Computed values

Q: What does DFT (r2SCAN) give for WC-type vanadium carbide (+2% biaxial strain in the (0001) plane)?
A: The volume is 9.6 Å³ per atom.
Experimentally, unstrained VC (Fm-3m) has a volume of 9.14 Å³/atom (diffraction).

Task: estimate the DFT (PBEsol) result for W2TeO9 (space group P4/mmm) (-1% biaxial strain in the (001) plane).
Answer: volume 13.4 Å³ per atom

Task: estimate the DFT (PBE) result for zinc-blende cadmium sulphide (-1.5% biaxial strain in the (001) plane).
Answer: volume 25.8 Å³ per atom
Experimentally, unstrained CdS (F-43m) has a volume of 24.81 Å³/atom (diffraction).

Task: estimate the PET-OMat-S (machine-learned potential) result for RuNi3Ge2Si2 (space group Pm).
Answer: volume 13.3 Å³ per atom

Task: estimate the DFT (LDA) result for CdZrO2Br2 (space group P4mm) (at 1 GPa).
Answer: volume 17.5 Å³ per atom

Q: What does EAM (force field) give for NiCu3 (space group Cmmm)?
A: The volume is 11.6 Å³ per atom.

Q: What does MACE-MPA-0 (machine-learned potential) give for 1T-palladium ditelluride (at 6 GPa)?
A: The volume is 23.2 Å³ per atom.
Experimentally, PdTe2 (P-3m1) at ambient pressure has a volume of 23.90 Å³/atom (113 K, diffraction).

Q: What does SevenNet-l3i5 (machine-learned potential) give for Mg4SnZnO6 (space group P2/m) (at 4 GPa)?
A: The volume is 10.6 Å³ per atom.

Task: estimate the DFT (PBE) result for BaSrHf2O6 (space group Fm-3m) (+1% biaxial strain in the (111) plane).
Answer: volume 14.9 Å³ per atom

Task: estimate the Stillinger-Weber (force field) result for Cd2ZnSTe2 (space group Imm2) (+1% biaxial strain in the (001) plane).
Answer: volume 29.0 Å³ per atom

Q: What does DFT (PBEsol) give for Co2Al3 (space group R-3m)?
A: The volume is 12.8 Å³ per atom.

Q: What does DFT (PBEsol) give for YGaN2 (space group R-3m)?
A: The volume is 11.8 Å³ per atom.